{"compound": "rorisite (CaFCl)", "space_group": "No. 129", "method": "PBEsol", "calculated bandgap energy [eV]": 5.52}
{"compound": "orthorhombic PbCs₂O₃", "space_group": "No. 36", "system": "P = 4 GPa", "method": "HSE06@PBE", "calculated bandgap energy [eV]": 3.20}
{"compound": "rhombohedral Cu₃K₃As₂", "space_group": "No. 166", "method": "HSEsol", "calculated bandgap energy [eV]": 2.13}
{"compound": "trigonal GeSi₂", "space_group": "No. 164", "system": "(0001) plane strained biaxially by +1%", "method": "r2SCAN", "calculated bandgap energy [eV]": 0.74}
{"compound": "Mn2OSe", "space_group": "R-3m", "system": "at 10 GPa", "method": "PBEsol", "calculated bandgap energy [eV]": 0.00}
{"compound": "Cd3ZnSe2Te2", "space_group": "Cm", "system": "-2% uniaxial strain along [001]", "method": "HSE06@PBE", "calculated bandgap energy [eV]": 1.26}
{"compound": "trigonal ordered Sc₀.₂₅Al₀.₇₅N", "space_group": "No. 156", "system": "P = 4 GPa", "method": "HSE06", "calculated bandgap energy [eV]": 4.35}
{"compound": "KNbO3", "space_group": "P4mm", "system": "+2% uniaxial strain along [100]", "method": "RPBE", "calculated bandgap energy [eV]": 1.47}
{"compound": "MgCd2ZnO4", "space_group": "Pm", "system": "+3.6% shear strain between [100] and [010]", "method": "HSE06@PBE", "calculated bandgap energy [eV]": 2.03}
{"compound": "cubic Rb₄GeS₄", "space_group": "No. 215", "system": "(001) plane strained biaxially by -4.5%", "method": "vdW-DF2", "calculated bandgap energy [eV]": 2.31}
{"compound": "Hf3MoS8", "space_group": "P-3m1", "method": "LDA (VWN)", "calculated bandgap energy [eV]": 0.00}
{"compound": "BiGaSe2Te", "system": "sheet", "method": "PBE", "calculated bandgap energy [eV]": 0.00}
{"compound": "trigonal ordered GaP₀.₂₅As₀.₇₅", "space_group": "No. 156", "method": "GW (G0W0@PBE)", "calculated bandgap energy [eV]": 1.17, "lab value": "GaP0.25As0.75 (alloy, F-43m): band gap = 1.72 eV (film, photoluminescence)"}
{"compound": "HfZrO4", "space_group": "I41/a", "method": "PBE0@PBE", "calculated bandgap energy [eV]": 6.98}
{"compound": "Co2PI", "space_group": "P-6m2", "system": "on the lattice of Mn2PI", "method": "vdW-DF-cx", "calculated bandgap energy [eV]": 0.00}
{"compound": "rhombohedral ordered Ge₀.₁Si₀.₉", "space_group": "No. 160", "method": "HSE06", "calculated bandgap energy [eV]": 1.12}